{"formula": "rhombohedral Ga4C", "sg": "R-3m, rhombohedral", "case": "-0.5% biaxial strain in the (0001) plane", "xc": "PBE", "density of states within about 0.4 eV of the Fermi level [states/eV per atom]": 0.287, "energy relative to the unstrained cell [meV/atom]": 0.368, "mean in-plane stress, positive in tension [GPa]": -0.478}
{"formula": "orthorhombic MoW", "sg": "Cmmm, orthorhombic", "case": "+1.5% biaxial strain in the (010) plane, other dimensions held", "xc": "PET-OMAD-S (machine-learned potential)", "lowest optical phonon at the zone centre (negative if imaginary) [cm⁻¹]": 138.3}
{"formula": "tetragonal CuW", "sg": "P4/mmm, tetragonal", "case": "-2% biaxial strain in the (001) plane", "xc": "PBEsol", "volume [Å³/atom]": 13}
{"formula": "anatase TiO2", "sg": "I41/amd", "xc": "PBE", "computed smallest direct gap [eV]": 2.428, "experiment": "smallest direct gap = 3.98 eV (anatase, experiment quoted from earlier work)"}
{"formula": "orthorhombic YTe3", "sg": "Cmcm, orthorhombic", "xc": "PBE+D3(BJ)", "lattice constant a [Å]": 4.290, "lattice constant b [Å]": 25.19, "lattice constant c [Å]": 4.261, "density [g/cm³]": 6.804, "mean distance to the nearest neighbour [Å]": 3.091, "shortest distance from Te to its first shell of neighbours [Å]": 3.023}
{"formula": "orthorhombic Ni3Pt", "sg": "Pmmm, orthorhombic", "xc": "PET-OMat-S (machine-learned potential)", "volume [Å³/atom]": 12}
{"formula": "BaSrHf2O6", "sg": "P4/mmm", "xc": "r²SCAN", "volume [Å³/atom]": 14}
{"formula": "orthorhombic Ti2ZrHfGe4Si4", "sg": "C222, orthorhombic", "case": "+1.5% uniaxial strain along [010]", "xc": "CHGNet 0.3.0 (machine-learned potential)", "energy relative to the unstrained cell [meV/atom]": 1.356, "uniaxial stress, positive in tension [GPa]": 1.721}